DFT results

compound & space group & system & experimental value & functional & remark & WF [eV] \\
\hline
CsCl-type TiZn(110) surface & - & t$_{film}$ = 13.1 Å & - & DFT-LDA & - & 4.81 \\
Fe2 Ni1 & - & (10$\bar{1}$0)-oriented film, approximately 10 Å thick, {211} in cubic notation, with aluminum replacing the outermost iron & - & DFT-LDA & - & 4.43 \\
As1 B3 Ga1 N3 & Cm, #8 & two-dimensional crystal, number of layers: 2 & - & DFT-LDA & doubtful & 3.26 \\
TiAlAs & Fdd2 & (010) surface, 11.1 Å film & - & r2SCAN+rVV10 & - & 3.89 \\
Hf1 S2 & - & neutral sulfur monovacancy in a sheet, 36-atom supercell & - & DFT (PBE) & - & 5.86 \\
C2 Mo1 W1(10$\bar{1}$0) surface & P$\bar{3}$m1, #164 & t$_{film}$ = 5.1 Å & - & DFT (PBEsol) & - & 4.71 \\
Cu2 La1 Si2(100) surface & I4/mmm, #139 & t$_{film}$ = 8.2 Å & - & DFT (PBE) & - & 3.86 \\
Cu & - & (0001)-oriented film, t ≈ 8 Å, outermost Cu atoms replaced with Ru & - & DFT (PBEsol) & - & 5.65 \\
Co2 Fe3 Ni1(010) surface & Cmmm, #65 & t$_{film}$ = 11.7 Å & - & DFT (PBE) & - & 4.70 \\
Mo1 N2 Ti3(010) surface & Imm2, #44 & t$_{film}$ = 6.2 Å & - & r2SCAN meta-GGA & - & 3.50 \\
Ta1 W1 & - & (100)-oriented film, thickness: approx. 10 Å & - & RPBE & - & 3.87 \\
Mo2 Si6 W1(001) surface & C222, #21 & t$_{film}$ = 6.6 Å & - & DFT-LDA & - & 4.55 \\
rocksalt AlAs(001) surface & Fm$\bar{3}$m, #225 & t$_{film}$ = 7.9 Å & - & r2SCAN meta-GGA & - & 4.94 \\
C1 N1 Ti2(10$\bar{1}$0) surface & P$\bar{3}$m1, #164 & t$_{film}$ = 7.8 Å & - & r2SCAN meta-GGA & - & 2.92 \\
Mn2GaAl & Pmmm & (110) surface, 8.7 Å film & - & DFT (PBE) & - & 4.56 \\
Ge1 Ni1 Pt1 Si1(110) surface & P4mm, #99 & t$_{film}$ = 9.4 Å & - & DFT-LDA & - & 4.87 \\
C3 Si5(11$\bar{2}$0) surface & R3m, #160 & t$_{film}$ = 4.8 Å & - & WC & - & 4.62 \\
Re1 Si4 Ta1(100) surface & C2/m, #12 & t$_{film}$ = 7.9 Å & - & DFT (PBE) & - & 4.91 \\
Mo2 Ta2 W1(100) surface & C2/m, #12 & t$_{film}$ = 13.0 Å & - & DFT (PBEsol) & - & 4.07 \\
4Hc-TaSe$_2$ & - & two-dimensional crystal, number of layers: 2 & TaSe2 (P63/mmc): work function = 5.5 eV (film, 4 layers, in-situ ultraviolet photoemission) & DFT-LDA & - & 5.68 \\
Ti(11$\bar{2}$0) surface & P6/mmm, #191 & t$_{film}$ = 11.4 Å & Ti (phase not stated): work function = 4.53 eV (thermionic) & r2SCAN meta-GGA & - & 4.50 \\
Mo1 Te4 W1 & - & two-dimensional crystal & - & WC & - & 4.43 \\
Co5 Fe2(100) surface & C2/m, #12 & t$_{film}$ = 4.1 Å & - & DFT (PBEsol) & - & 4.59 \\
C1 Hf4 N3(010) surface & C2/m, #12 & t$_{film}$ = 6.4 Å & - & DFT (PBEsol) & - & 3.47 \\
Ge1 Se4 Sn3 Te4 & - & two-dimensional crystal & - & DFT-LDA & doubtful & 5.19 \\
Cs2AgF4 & I4/mmm & (001) surface, 14.8 Å film & - & DFT (PBE) & - & 4.18 \\
Au1 Mg3(0001) surface & P6$_3$/mmc, #194 & t$_{film}$ = 4.3 Å & - & AM05 & - & 2.90 \\
epsilon-FeSi & P213 & (001) surface, 8.8 Å film & - & DFT (PBE) & doubtful & 4.56 \\
orthorhombic Co$_2$P(001) surface & - & t$_{film}$ = 9.8 Å & - & PBE+rVV10L & - & 4.94 \\
CrB-type NbB(001) surface & - & t$_{film}$ = 9.5 Å & NbB (Cmcm): work function = 3.58 eV (extrapolated to 0 K from linear high-temperature dependence) & DFT (PBE) & - & 3.43 \\
Ta1 W2(001) surface & Fmmm, #69 & t$_{film}$ = 13.5 Å & - & r2SCAN meta-GGA & - & 4.91 \\
Pd1 S2(010) surface & Pbca, #61 & t$_{film}$ = 8.4 Å & - & DFT-LDA & - & 5.17 \\